{"formula": "W3Cr5", "sg": "#123", "case": "using the V3Cr5 cell parameters", "xc": "PET-OMat-S (machine-learned potential)", "remark": "without LO-TO splitting", "ω_max(Γ) [cm⁻¹]": 366}
{"formula": "Nb2Pt", "sg": "#140", "case": "under biaxial strain of +0.8% in the (001) plane", "xc": "r2SCAN", "remark": "without LO-TO splitting", "ω_max(Γ) [cm⁻¹]": 267}
{"formula": "YScCTe", "sg": "#187", "xc": "HSE06", "remark": "without LO-TO splitting", "ω_max(Γ) [cm⁻¹]": 513}
{"formula": "Cd3Hg2S5", "sg": "#160", "case": "under uniaxial strain of -3% in the [0001] direction, other dimensions fixed", "xc": "HSE06", "remark": "without LO-TO splitting", "ω_max(Γ) [cm⁻¹]": 305}
{"formula": "OsGa", "sg": "Pm-3m", "case": "on the lattice of FeGa", "xc": "PBEsol", "remark": "without LO-TO splitting", "ω_max(Γ) [cm⁻¹]": 296}
{"formula": "Be2ZnCdS4", "sg": "#6", "xc": "optPBE-vdW", "remark": "without LO-TO splitting", "ω_max(Γ) [cm⁻¹]": 554}
{"formula": "Ba2NaAuO4", "sg": "#123", "xc": "SevenNet-l3i5 (machine-learned potential)", "remark": "without LO-TO splitting", "ω_max(Γ) [cm⁻¹]": 556}
{"formula": "ZnSc2GeO6", "sg": "#164", "xc": "rVV10", "remark": "without LO-TO splitting", "ω_max(Γ) [cm⁻¹]": 674}
{"formula": "Ca2N2F", "sg": "#15", "case": "under biaxial strain of -1% in the (001) plane", "xc": "PET-OMat-S (machine-learned potential)", "remark": "without LO-TO splitting", "ω_max(Γ) [cm⁻¹]": 1221}
{"formula": "ZnAl2SnN4", "sg": "I-4", "xc": "PBEsol", "remark": "without LO-TO splitting", "ω_max(Γ) [cm⁻¹]": 701}
{"formula": "InAsSb2Se2Te4", "sg": "#6", "xc": "r2SCAN+D3(BJ)", "remark": "without LO-TO splitting", "ω_max(Γ) [cm⁻¹]": 193}
{"formula": "ScAl2N3", "sg": "#119", "xc": "PET-OMAD-S (machine-learned potential)", "remark": "without LO-TO splitting", "ω_max(Γ) [cm⁻¹]": 736}
{"formula": "Cr2FeAl", "sg": "#47", "case": "under biaxial strain of +1.2% in the (001) plane", "xc": "r2SCAN", "remark": "without LO-TO splitting", "ω_max(Γ) [cm⁻¹]": 385}
{"formula": "8H-silicon carbide", "sg": "#186", "case": "P = 7.5 GPa", "xc": "r2SCAN", "remark": "without LO-TO splitting", "ω_max(Γ) [cm⁻¹]": 996, "observed": "SiC (3-layer polytype, F-43m) at ambient pressure: highest zone-centre phonon 795 cm⁻¹ (Raman)"}
{"formula": "BaMg4Ge2Si", "sg": "#123", "xc": "HSE12", "remark": "without LO-TO splitting", "ω_max(Γ) [cm⁻¹]": 316}
{"formula": "palladium selenite (PdSeO3)", "sg": "#11", "xc": "LDA", "remark": "without LO-TO splitting", "ω_max(Γ) [cm⁻¹]": 638}
{"formula": "MgPt5", "sg": "#65", "case": "uniaxial strain ∥ [100]: +1.5%", "xc": "EAM (force field)", "remark": "without LO-TO splitting", "ω_max(Γ) [cm⁻¹]": 371}
{"formula": "Pb4GeSn3", "sg": "#35", "xc": "PBEsol", "remark": "without LO-TO splitting", "ω_max(Γ) [cm⁻¹]": 188}
{"formula": "Sr2CrNbO6", "sg": "C2/m", "case": "at 6 GPa", "xc": "r2SCAN", "remark": "not the ground state; without LO-TO splitting", "ω_max(Γ) [cm⁻¹]": 862}
{"formula": "Ni", "sg": "Pm-3n", "xc": "r2SCAN", "remark": "without LO-TO splitting", "ω_max(Γ) [cm⁻¹]": 362}
{"formula": "ZnAl2SiN4", "sg": "#121", "xc": "PBEsol", "remark": "without LO-TO splitting", "ω_max(Γ) [cm⁻¹]": 820}
{"formula": "GaAlAsSb", "sg": "#156", "xc": "PBEsol", "remark": "without LO-TO splitting", "ω_max(Γ) [cm⁻¹]": 323}
{"formula": "Ba2N2I", "sg": "#15", "case": "using the Ba2N2Br cell parameters", "xc": "PET-OMat-S (machine-learned potential)", "remark": "without LO-TO splitting", "ω_max(Γ) [cm⁻¹]": 1283}
{"formula": "In2GaNSb2", "sg": "#156", "xc": "PBEsol", "remark": "without LO-TO splitting", "ω_max(Γ) [cm⁻¹]": 495}
{"formula": "Ba4O3", "sg": "#215", "xc": "AM05", "remark": "without LO-TO splitting", "ω_max(Γ) [cm⁻¹]": 346}
{"formula": "germanium tetrafluoride (GeF4)", "sg": "#217", "xc": "PET-OMat-S+D3(BJ) (machine-learned potential)", "remark": "without LO-TO splitting", "ω_max(Γ) [cm⁻¹]": 708}
{"formula": "LaCuAl3", "sg": "#107", "xc": "optB88-vdW", "remark": "without LO-TO splitting", "ω_max(Γ) [cm⁻¹]": 325}
{"formula": "ScGaAl2N4", "sg": "#25", "case": "under biaxial strain of +1% in the (001) plane", "xc": "r2SCAN", "remark": "without LO-TO splitting", "ω_max(Γ) [cm⁻¹]": 717}
{"formula": "Ba2ZnSeO6", "sg": "#225", "xc": "LDA", "remark": "without LO-TO splitting", "ω_max(Γ) [cm⁻¹]": 635}
{"formula": "Ru2Rh3Al5", "sg": "#123", "xc": "MACE-MPA-0 (machine-learned potential)", "remark": "without LO-TO splitting", "ω_max(Γ) [cm⁻¹]": 359}
{"formula": "MgNbGa2", "sg": "P4/mmm", "xc": "SOGGA", "remark": "without LO-TO splitting", "ω_max(Γ) [cm⁻¹]": 325}
{"formula": "TaCr2", "sg": "Fd-3m", "case": "+1% uniaxial strain along [111]", "xc": "PET-OMAD-S (machine-learned potential)", "remark": "without LO-TO splitting", "ω_max(Γ) [cm⁻¹]": 371}